Computed values

PBEsol run on Nb2C, thin (100)-oriented layer, ca. 11 Å thick, outermost niobium exchanged for zirconium finished: work function = 3.3 eV
LDA run on CoNiSi4 (100) surface (Pmmn), 7.5 Å thin film finished: work function = 5.2 eV
PBEsol run on Ca2N (11-20) surface (R-3m), 3.6 Å thin film finished: work function = 2.1 eV; vs expt.: Ca2N (R-3m): work function 2.6 eV (photoemission)
PBE run on CoNiCu (Imm2), (010) surface, 5.4 Å film finished: work function = 4.8 eV
vdW-DF run on WGeSi (110) surface (I4mm), 6.9 Å thin film finished: work function = 4.2 eV
PBEsol run on Fe2B (I4/mcm), (101) surface, 6.4 Å film finished: work function = 4.4 eV; vs expt.: Fe2B (I4/mcm): work function 3.3 eV
optB88-vdW run on FeNi4 (100) surface (C2/m), 7.2 Å thin film finished: work function = 4.7 eV; vs expt.: FeNi4 (Fm-3m): work function 5 eV
PBEsol run on Zr2CSn MAX phase (11-20) surface, 8.4 Å thin film finished: work function = 3.5 eV
PBE+D3(BJ) run on TiMoSe4 (Pmma), 2D form, 3L finished: work function = 5.6 eV
PBEsol run on CoCu4 (100) surface (C2/m), 14.6 Å thin film finished: work function = 4.8 eV
LDA run on Nb2CS2, 2D form finished: work function = 5.7 eV
r2SCAN run on PtNiGe2 (010) surface (P21/m), 3.6 Å thin film finished: work function = 5.1 eV
PBEsol run on RuIr (P-6m2), (11-20) surface, 6.8 Å film finished: work function = 4.7 eV
optB88-vdW run on TiSSe (P63mc), 2D form, 4L (remark: doubtful) finished: work function = 5.6 eV
PBE run on HfZr2CN2 (Imm2), (010) surface, 9.1 Å film finished: work function = 2.6 eV
PW91 run on hcp Fe (11-20) surface, 3.6 Å thin film (remark: doubtful) finished: work function = 4.5 eV; vs expt.: Fe (Im-3m): work function 4.48 eV (thermionic emission)
LDA run on HfTaSi (110) surface (Fmmm), 8.9 Å thin film finished: work function = 4.1 eV
PBE run on CaSi2, (11-20) film, about 8 Å thick, with Ba for the outermost Ca finished: work function = 2.9 eV
PBE+D3(BJ) run on TiSnS4 (P2/m), 2D form, 3L finished: work function = 6.3 eV
PBE run on CrB-type NiB (001) surface, 6.0 Å thin film finished: work function = 5.1 eV
LDA run on CrB-type CaSi (100) surface (Cmcm), 11.2 Å thin film finished: work function = 3.7 eV
PBE run on Ni2GaAs (100) surface (Pmn21), 6.9 Å thin film finished: work function = 4.6 eV
PBEsol run on L10 FePt (110) surface, 11.4 Å thin film finished: work function = 5.0 eV
revPBE run on ZrS2, As replacing S in a sheet, 12.5% As-doped, at an in-plane biaxial strain of +1% finished: work function = 6.0 eV
PBE run on HfMoSi (001) surface (Pnma), 16.4 Å thin film finished: work function = 4.2 eV
PBEsol run on LuNi2B2C (100) surface (I4/mmm), 5.1 Å thin film finished: work function = 4.3 eV
r2SCAN+rVV10 run on WSSe (R3m), sheet, 5 layers (remark: doubtful) finished: work function = 5.7 eV
optB86b-vdW run on ordered RuGe0.5Si0.5 (001) surface (P21), 9.5 Å thin film finished: work function = 4.7 eV
revPBE run on YCoC2 (Amm2), (010) surface, 11.3 Å film finished: work function = 4.0 eV
LDA run on AgCdSb3 (I4mm), sheet, 3 layers (remark: doubtful) finished: work function = 4.8 eV
PBE run on Pt2NiCd (010) surface (C2/m), 4.1 Å thin film finished: work function = 4.6 eV
PBE run on Mg2Si, thin (110)-oriented layer, ca. 11 Å thick, outermost magnesium exchanged for calcium finished: work function = 2.7 eV